Calculated properties

Task: estimate the r²SCAN result for monoclinic Hf₂Si₁₀W₃ (C2/m, no. 12) (on the lattice of W3Mo2Si10).
Answer: density of states within about 0.4 eV of the Fermi energy 0.234 states/eV per atom

Task: estimate the GGA-PBE result for thortveitite-type O₇Si₂Y₂ (+1.5% uniaxial strain along [010]).
Answer: largest Y–ligand distance in the first coordination shell 2.333 Å and mean ε_trans -0.486 %

Task: estimate the SevenNet-0 (machine-learned potential) result for tetragonal O₆SbSn₂Ta (I4/m, no. 87).
Answer: lowest zone-center optical phonon frequency (negative if imaginary) -199.7 1/cm

Task: estimate the PET-MAD-S 1.6 (machine-learned potential) result for rhombohedral CIn₂S (R3m, no. 160).
Answer: cell volume per atom 20.9 Å3/atom

Task: estimate the SevenNet-0 (machine-learned potential) result for trigonal Li₂MgO₈P₂Sr (P-3, no. 147).
Answer: bulk elastic modulus 85 GPa

Q: What does GGA-PBEsol give for Rb4HCl3 (P4/mmm)?
A: The cell volume per atom is 33.4 Å3/atom.

When Al2CaO8Si2 (P-1) is measured, the volume is 12.85 Å³/atom (diffraction).
Q: What does GGA-PBE give for trigonal Al₂CaO₈Si₂ (P-3c1, no. 165)?
A: The cell volume per atom is 13.2 Å3/atom.

Measurements on CsBr (Pm-3m) find a band gap of 7.3 eV.
Task: estimate the GW (G0W0@LDA) result for CsCl-type CsBr (Pm-3m).
Answer: calculated minimum direct energy gap 6.699 eV

In experiments on GaN (P63mc), the volume is 11.52 Å³/atom (diffraction).
Q: What does MACE-MPA-0 (machine-learned potential) give for GaN?
A: The cell volume per atom is 11.7 Å3/atom.

Q: What does GGA-PBEsol give for GeZrO3 (Pm-3m)?
A: The lowest zone-center optical phonon frequency (negative if imaginary) is -240.0 1/cm.

Q: What does MACE-MPA-0 (machine-learned potential) give for Cs2AuInBr6 (Pmn21) (remark: without LO-TO splitting)?
A: The highest-frequency Γ mode without LO–TO splitting is 220 1/cm.

Task: estimate the GGA-PBE result for PtCd2 (Fm-3m).
Answer: cell volume per atom 22.5 Å3/atom

In experiments on unstrained SrTiO3 (Pm-3m), the smallest direct gap is 3.85 eV (spectroscopic ellipsometry at room temperature).
Q: What does r²SCAN+rVV10 give for cubic SrTiO3 (Pm-3m) (-2% uniaxial strain along [110])?
A: The calculated minimum direct energy gap is 2.520 eV.

Task: estimate the PBE+U result for tetragonal CdO₄V₂ (I4₁/a, no. 88).
Answer: E_form -2.24 eV atom⁻¹

Q: What does r²SCAN+rVV10 give for β-Ni₂P₂Th (+2.25% biaxial strain in the (100) plane, other dimensions held)?
A: The density of states within about 0.2 eV of the Fermi energy is 0.430 states/eV per atom.

Q: What does GGA-PBEsol give for monoclinic BiCK₂O₇P (P2₁/m, no. 11) (+4.5% uniaxial strain along [100], other dimensions held)?
A: The conduction-band effective mass is 1.13 m0.

Q: What does GGA-PBE give for TaVC2 (P-6m2)?
A: The cell volume per atom is 10.2 Å3/atom.

Q: What does GGA-PBEsol give for ψ-Au₃In₂?
A: The density of states within about 0.2 eV of the Fermi energy is 0.288 states/eV per atom.

Q: What does GGA-PBEsol give for Rb4ZrSe4 (P-43m) (on the lattice of Rb4TiSe4)?
A: The bulk elastic modulus is 21 GPa.

Task: estimate the GGA-PBE result for orthorhombic HfO₅Se (Pnma, no. 62).
Answer: E_form -1.78 eV atom⁻¹

Task: estimate the r²SCAN+D3(BJ) result for tetragonal BiOBr (P4/nmm) (+1.5% uniaxial strain along [100]).
Answer: ΔE vs. the undeformed cell 1.284 meV per atom and uniaxial stress (tension positive) 1.330 GPa

Task: estimate the r²SCAN result for trigonal ordered HgS₀.₅Te₀.₅ (P3m1, no. 156) (-1% biaxial strain in the (0001) plane).
Answer: (0001) out-of-plane strain 0.855 %

Task: estimate the GGA-PBE result for orthorhombic AlHO₂ (Pmn2₁, no. 31) (at 2.5 GPa).
Answer: static k value 10.3

Task: estimate the GGA-PBE result for tetragonal CdCu₂Te₄Ti (I-42m, no. 121).
Answer: E_form -0.30 eV atom⁻¹

Q: What does GGA-PBEsol give for CuPbF6 (P-1) (+2.25% shear strain between [001] and [100])?
A: The average nearest-neighbor distance is 1.972 Å, the minimum first-shell distance around F is 1.916 Å and the largest F–ligand distance in the first coordination shell is 2.126 Å.

Task: estimate the r²SCAN result for B2NP (P-4m2) (Pm order with 67% unlike pairs) (remark: doubtful: it includes the strain energy of another functional's geometry).
Answer: energy relative to the ordered R3m structure -25.03 meV per atom

Task: estimate the GGA-PBE result for rhombohedral FeS₃Sb (R3c, no. 161) (remark: doubtful).
Answer: max. atomic spin moment m_s 0.806 μ_B

Task: estimate the GGA-PBE result for rhombohedral AlLuO₆Sc₂ (R3, no. 146).
Answer: cell volume per atom 11.4 Å3/atom

Experimentally, CSi (4H, P63mc) has a static permittivity of 10 (298 K, undoped).
Task: estimate the GGA-PBEsol result for 4H-CSi (+1.5% biaxial strain in the (0001) plane).
Answer: static k value 10.8

Q: What does PET-MAD-S 1.6+D3(BJ) (machine-learned potential) give for Ga4TeSe2S (R3m)?
A: The bulk elastic modulus is 32 GPa.

Task: estimate the GGA-PBEsol result for monoclinic P₂W (C2/m, no. 12).
Answer: ⟨d_NN⟩ (W site, 11-fold coordination) 2.671 Å

Q: What does GGA-PBE give for orthorhombic GeNi₂SiY₃ (Pbcm, no. 57)?
A: The cell volume per atom is 19.3 Å3/atom.